DFT-r2SCAN run on titanium platinum germanide TiPtGe (space group P4/nmm, tetragonal) finished: ΔH_f = -0.62 eV atom⁻¹
PET-OMat-S (machine-learned potential) run on Hf-Ti-Ru compound HfTiRu3 (space group P4mm, tetragonal) finished: c44 = 63.97 GPa, Poisson's ratio (Voigt–Reuss–Hill average) = 0.339, longitudinal wave speed c_L in a polycrystal = 4.865 km s⁻¹, polycrystalline transverse sound velocity = 2.399 km s⁻¹, elastic Debye temperature θ_D = 320.0 K
SevenNet-l3i5 (machine-learned potential) run on Re-Fe-Co-Ni compound ReFe4Co4Ni (space group P4mm, tetragonal) (remark: doubtful: it relaxed to a cell whose proportions differ from the given one's by over 8%) finished: softest optical mode frequency at q = 0 (negative if unstable) = 24.97 cm⁻¹
PET-MAD-S 1.6 (machine-learned potential) run on YLiPo2 (space group R-3m, rhombohedral) (remark: without LO-TO splitting) finished: highest Γ-point phonon frequency = 186 cm⁻¹
r2SCAN+rVV10 run on Nb2CoAl4 (space group Cm), no spin finished: N(E) within ~0.4 eV of E_F = 0.557 states/eV per atom
OFR2 run on LaCoPtSi2 (space group P4/nmm), no spin finished: N(E) within ~0.2 eV of E_F = 0.668 states/eV per atom
DFT-r2SCAN run on A15 Nb3Pt (space group Pm-3n) finished: average volume per atom = 17.3 A^3/atom; vs lab value: volume = 17.16 Å³/atom (diffraction)
DSH+SOC run on Hg7O3Cl2 (space group Pbcm), +2% biaxial strain in the (001) plane, other dimensions held finished: calculated lowest direct bandgap = 2.170 eV
DFT-r2SCAN run on Ag-Ni-Cu compound AgNi3Cu2 (space group P-3m1, trigonal), in the CoNi3Cu2 lattice finished: ⟨d_NN⟩ = 2.444 angstrom, ⟨d_NN⟩ (Ag site, 12-fold coordination) = 2.502 angstrom
DFT-PBEsol run on Ta-Ti-V-Fe compound Ta4TiV3Fe4 (space group P2/m, monoclinic) finished: average volume per atom = 13.6 A^3/atom
DFT-r2SCAN run on palladium nickel tin antimonide Pd3NiSn2Sb6 (space group R-3, rhombohedral), (10-10) in-plane biaxial strain of +1.5% finished: N(E) within ~0.4 eV of E_F = 0.403 states/eV per atom, strain energy per atom = 3.084 meV/atom, mean in-plane stress (negative in compression) = 1.437 GPa
DFT-r2SCAN run on Co-Mo compound CoMo11 (space group Immm, orthorhombic) finished: average volume per atom = 15.4 A^3/atom